r²SCAN run on NbPd9In2 (P4/mmm, #123) finished: electronic DOS at the Fermi energy = 0.25 per eV per atom
r²SCAN run on ErAl3(BO3)4 (R32, #155) (remark: 4f levels left out) finished: band gap pressure coefficient = 11.5 meV/GPa, calculated change in band gap per unit volumetric strain = -2.29 eV, calculated rate of change of the minimum vertical gap with the natural logarithm of volume = -2.28 eV, bulk modulus B = 199 GPa
r²SCAN run on Mg5InAl (C2/c) finished: Drude plasma frequency = 5.97 eV, root-mean-square Fermi velocity = 9.33 ×10⁵ m/s, ρλ = 13.9 ×10⁻¹⁶ Ω m², smallest principal plasma frequency = 5.57 eV, plasma frequency along the direction where it is highest = 6.28 eV, best-axis ρλ = 12.7 ×10⁻¹⁶ Ω m²
r2SCAN+U run on La2CuTi3O10 (I-4m2) finished: maximum integrated spin magnetization within an atomic sphere = 0.70 μ_B
r²SCAN run on MgAg4Ga2 (Fddd) finished: absorption cross section per unit volume of a small sphere in water from 400 to 700 nm = 11 μm²/μm³, absorption cross section per unit volume of a small sphere in water from 700 to 1350 nm = 2.9 μm²/μm³
r²SCAN run on La3Ir2B2N3 (I4/mmm) finished: La-5d N(EF) per eV per La atom = 0.27, La-4f N(EF) per eV per La atom = 0.037, Ir-5d N(EF) per eV per Ir atom = 0.36, B-2p N(EF) per eV per B atom = 0.26, N-2p N(EF) per eV per N atom = 0.068
r²SCAN run on CoRhIr (Imm2, #44) finished: size of the spin moment per cobalt atom with spin-orbit interaction included = 1.95 μ_B, net spin moment with SOC = 2.02 μB per formula unit
r2SCAN+rVV10 run on Cs2NaLaCl6 (C2/m) finished: E_f = -2.53 eV atom⁻¹ [experimental value: Cs2NaLaCl6 (ideal cryolite (elpasolite), cubic, Fm-3m): formation enthalpy = -2391 kJ/mol, or -2.478 eV/atom (single crystal, 298 K, solution calorimetry with thermochemical cycle)]
HSE run on MgMn4O8 (Pm, #6) finished: maximum magnitude of the atomic-sphere moment μ(Mn) = 3.29 μ_B
r²SCAN run on SrEu2PdO5 (P4/mbm, #127) finished: E_f = -2.53 eV atom⁻¹
r2SCAN+U shifted to the HSE06 gap run on Ba3NiRu2O9 (P-3m1) finished: refractive index in the long-wavelength limit = 2.54, ε_inf = 6.47, index of refraction at 589 nm = 2.81, optical anisotropy Δn in the long-wavelength limit = 0.004, birefringence Δn at 589 nm = 0.005, lowest photon energy with direct absorption coefficient α_dir ≥ 1 μm⁻¹ = 2.65 eV
r²SCAN run on Bi2ScO4Cl (P4/mmm, #123) finished: energy above hull (E_hull) = 19 meV atom⁻¹, cohesive energy of the solid = 4.79 eV atom⁻¹, crystal density = 7.40 g/cm³, E_form (SOC) = -2.026 eV atom⁻¹
r²SCAN run on Ca3Rh3Zn (Cmcm, #63) finished: single-crystal elastic constant C44 = 34.3 GPa, single-crystal elastic constant C55 = 34.8 GPa, single-crystal elastic constant C66 = 33.0 GPa
r2SCAN+rVV10 run on HfTeS (C2/m, #12) finished: color coordinate L* = 67, color coordinate a* = -2, CIELAB b* (+ yellow, − blue) = 10, CIELAB chroma C* = 10
r2SCAN+rVV10 run on K2TaBr6 (P21/c) finished: mean Bader effective charge QB of K = 0.86 e, mean Bader effective charge QB of Ta = 2.06 e, mean Bader effective charge QB of Br = -0.63 e
r²SCAN run on Ca8CuAu2 (Cm, #8) finished: mean Bader basin volume V_Bader of Ca = 22.3 Å^3, mean Bader basin volume V_Bader of Cu = 56.1 Å^3, mean Bader basin volume V_Bader of Au = 60.9 Å^3